Simulation summary

GdFeSb$_{3}$ (space group Pbcm) by r²SCAN -> volume 24 Å³ per atom; vs measured: volume = 23.07 Å³/atom (298 K, diffraction)
PuTiF$_{6}$ (space group P$\bar{1}$) by r2SCAN+U -> valence band edge splitting ΔE$_{v}$ between spin channels 4.61 eV, energy of the other spin channel's band edge above the conduction band minimum 0.98 eV
PH$_{2}$F$_{3}$ (space group Cmc2$_{1}$) by r2SCAN + SOC -> hole-band spin splitting 0.00 meV, spin-orbit-induced spin splitting in the conduction band 0.00 meV
Sc$_{4}$Nb$_{2}$Al$_{3}$C$_{3}$ (space group C2/c) by r²SCAN -> Bader volume averaged over Sc sites 10.9 Å³, Bader volume averaged over Nb sites 15.3 Å³, Bader volume averaged over Al sites 26.0 Å³, Bader volume averaged over C sites 14.7 Å³
Zn$_{2}$VO$_{4}$ (space group C2/m) by r2SCAN+U -> site-averaged V spin moment (incl. induced contributions) 1 Bohr magnetons
Y$_{3}$Zn$_{3}$Ga$_{8}$ (space group Immm) by r²SCAN -> unscreened free-electron (Drude) plasma energy 4.27 eV, lowest principal unscreened plasma frequency 3.96 eV, energy of the lowest plasmon mode 14.17 eV, −Re(ε)/Im(ε) at a wavelength of 633 nm 0.03, fraction of incident sunlight absorbed by an opaque specimen 36 %, T$_{lum}$ (film thickness 10 nm) 15 %
Ra2Ca2Sb2O (space group I4/mmm), 121Sb Mössbauer spectrum by r2SCAN+rVV10 -> δ$_{IS}$ (Sb, rel. to InSb) 1.49 mm/s, e²qQ for Sb -1.45 mm/s, V$_{zz}$(Sb) 3.30 ×10²¹ V/m², Sb-site field-gradient asymmetry parameter 0.00
ScZr2Ti (space group Pmmn) by r²SCAN -> mean net atomic charge of Sc from Bader analysis 0.86 e, mean net atomic charge of Zr from Bader analysis -0.61 e, mean net atomic charge of Ti from Bader analysis 0.36 e
Se (space group Cc) by r2SCAN+rVV10 -> Se–Se nearest-neighbor distance 2.22 angstrom
EuHfO$_{3}$Cl (space group C2/m) by r²SCAN -> V$_{zz}$(Hf) -15.5 ×10²¹ V/m², Hf-site field-gradient asymmetry parameter 0.04, Hf quadrupolar coupling constant C$_{Q}$ (absolute value) 1266 MHz, highest NQR transition frequency for Hf 271 MHz, V$_{zz}$(Cl) 1.98 ×10²¹ V/m², Cl-site field-gradient asymmetry parameter 0.57
IrPtIn$_{2}$ (space group P4/mmm) by r²SCAN -> computed E$_{gap}$ with SO coupling 0.00 eV
Ti$_{5}$WMn$_{6}$ (space group Cmmm) by r²SCAN -> magnetic Curie temperature 542 K, T$_{MF}$ 638 K, Curie–Weiss temperature 638 K, spin-wave bandwidth 344 meV